1. Ag<sub>2</sub>CuInS<sub>4</sub> (Ama2): HSE06 hybrid DFT theoretical band gap 0.0 eV
2. Ti<sub>2</sub>Mo<sub>2</sub>C<sub>3</sub> (R-3m): HSE06 hybrid DFT theoretical band gap 0.0 eV
3. Au<sub>5</sub>Zn<sub>3</sub> (P4/mmm), at 20 GPa: HSE06 hybrid DFT theoretical band gap 0.0 eV
4. Cs<sub>2</sub>NaIrO<sub>6</sub> (Fm-3m): SOGGA11-X theoretical band gap 3.2 eV
5. Pd<sub>4</sub>CuAu (C2/m): PBEsol+DMFT theoretical band gap 0.0 eV
6. CoSn (Pm-3m): M06-SX theoretical band gap 0.0 eV [experiment: CoSn (P6/mmm): band gap 0 eV (metallic, no gap)]
7. NbPdNi<sub>2</sub>Si<sub>4</sub> (Pm): r2SCAN meta-GGA theoretical band gap 0.0 eV
8. CsCl-type cobalt monosilicide (Pm-3m), -4.5% biaxial strain in the (001) plane, other dimensions held: GW (G0W0@PBEsol) theoretical band gap 0.0 eV